DFT results

delafossite PdCoO2, neutral missing Co atom (v(Co)), periodic cell with 28 atoms
functional: PBEsol
density of states within about 0.4 eV of the Fermi energy: 0.545 states/eV per atom

beta-gallium selenide, isolated sheet, 2-layer slab
functional: HSE06@PBE
calculated minimum direct band gap: 2.395 eV
experiment: bulk GaSe (P63/mmc): smallest direct gap = 1.97 eV (powder, diffuse reflectance)

mercury selenide, film, in (110) orientation,, ~9 Å thick
functional: PBEsol
EA: 4.75 eV

B2 ScAg (Pm-3m, cubic)
functional: PW91
density of states within about 0.2 eV of the Fermi energy: 0.831 states/eV per atom
mean carrier speed at the Fermi energy: 4.399 10⁵ m/s

VWN2 (Pmm2, orthorhombic), W-site Sb (Sb(W)), 1-in-8 replacement
functional: PBEsol
density of states within about 0.4 eV of the Fermi energy: 0.431 states/eV per atom

L10 AgAu
functional: RPBE
formation energy: -0.06 eV atom⁻¹
experiment: Ag0.5Au0.5 (alloy, Fm-3m): formation enthalpy = -0.95 kcal/mol (solid solution)

BiSb3Se2Te4, neutral missing Te atom (v(Te)) (site 1 of 4) in a sheet, periodic cell with 20 atoms
functional: PBE
remark: doubtful
ionization potential (IP): 4.64 eV

ZrSnS4, isolated sheet
functional: LAK
ionization potential (IP): 7.10 eV

Ge5Si (I-4m2)
functional: SevenNet-l3i5 (machine-learned potential)
formation energy: 0.00 eV atom⁻¹

ordered Al0.5Ga0.5N (R-3m, rhombohedral)
functional: PBE
a: 2.951 Å
c-axis lattice parameter: 14.46 Å
ρ_calc: 5.696 g/cm3
mean nearest-neighbour distance: 2.071 Å
shortest interatomic distance: 2.055 Å

AgCuIn6 (C2/m), (110) surface, 11.7 Å film
functional: PBE
surface energy per unit area: 0.33 J/m²

(110)-oriented gallium antimonide surface, slab thickness = 8.6 Å
functional: PBE
ionization potential (IP): 4.38 eV
experiment: ionisation energy = 4.76 eV (single crystal, (110) face, photoelectric threshold)

(11-20)-oriented InGaAlP3 surface (P3m1, trigonal), slab thickness = 4.0 Å
functional: PBEsol
EA: 3.77 eV

Pt3SiGe (Cmcm, orthorhombic)
functional: PET-OMat-S (machine-learned potential)
polycrystalline transverse sound velocity: 1.934 km/s
Debye temperature from elastic constants: 257.7 K

(110)-oriented CoAgAl2 surface (P4/mmm, tetragonal), slab thickness = 4.0 Å
functional: PET-OMat-S (machine-learned potential)
surface energy per unit area: 1.40 J/m²

covellite copper(II) sulfide, S-site Br (Br(S)) (4-fold site), 16.7% Br doping
functional: r²SCAN
remark: doubtful
density of states within about 0.4 eV of the Fermi energy: 0.562 states/eV per atom

BaSrZr2O6 (Cmcm, orthorhombic)
functional: r²SCAN
V/N: 14.4 Å³ per atom

(010)-oriented marcasite-type ruthenium diantimonide surface, slab thickness = 6.7 Å
functional: PET-MAD-S 1.6 (machine-learned potential)
surface energy per unit area: 1.20 J/m²

(11-20)-oriented LiInAsCl surface (R3m, rhombohedral), slab thickness = 6.3 Å
functional: revPBE
ionization potential (IP): 4.76 eV

copper vanadium selenide (P-43m, cubic), neutral Se interstitial (Se(i)), periodic cell with 32 atoms
functional: r²SCAN
largest displacement magnitude among host-lattice atoms: 1.082 Å

CoAgAs4 (P21/c), (010) surface, 12.0 Å film
functional: PBE
density of states within about 0.2 eV of the Fermi energy: 0.370 states/eV per atom

SiGe (P3m1), (11-20) surface, 7.9 Å film, hydrogen-capped
functional: MS2
ionization potential (IP): 4.88 eV

(11-20)-oriented Ga2NP surface (P3m1, trigonal), slab thickness = 5.3 Å
functional: PBEsol+D3(BJ)
calculated minimum direct band gap: 1.274 eV

ZnGeSb2 (P-4m2), sheet, 1 layer
functional: vdW-DF-cx
density of states within about 0.2 eV of the Fermi energy: 0.284 states/eV per atom